Simulation summary

titanium nitride Ti2N [No. 164] by AM05 -> formation energy -1.4 eV per atom [experiment: Ti2N (P42/mnm): formation enthalpy = -1.373 eV/atom (handbook value quoted as experimental)]
intermetallic MgScAu2 [No. 123] by PET-MAD-S 1.6 (machine-learned potential) -> formation energy -0.7 eV per atom
intermetallic CuPt3Cd8 [No. 221] by PET-OMAD-S (machine-learned potential) -> formation energy -0.1 eV per atom
chalcopyrite ZnGeAs2 by PBEsol -> formation energy -0.1 eV per atom [experiment: formation enthalpy = -73.2 kJ/mol]
intermetallic LaAu2Cd2 [No. 139] by PET-OMat-S (machine-learned potential) -> formation energy -0.6 eV per atom
ordered Mg0.5Hg0.5S [No. 12] by MACE-MPA-0 (machine-learned potential) -> formation energy -0.7 eV per atom
ZnGe2O5 [No. 15] by HSE06 -> formation energy -1.6 eV per atom
intermetallic TaMoRuPt [No. 47] by r2SCAN -> formation energy -0.4 eV per atom
magnesium hafnium nitride MgHfN2 [No. 156] by PBEsol -> formation energy -1.4 eV per atom
MnTe2 [P-3m1] by HSE06 (remark: doubtful: it includes the strain energy of another functional's geometry) -> formation energy -0.3 eV per atom [experiment: MnTe2 (Pa-3): formation enthalpy = -125.6 kJ/mol]
intermetallic YAgGa2Al [No. 119] by r2SCAN -> formation energy -0.5 eV per atom
intermetallic BaZn [No. 63] by PBEsol -> formation energy -0.1 eV per atom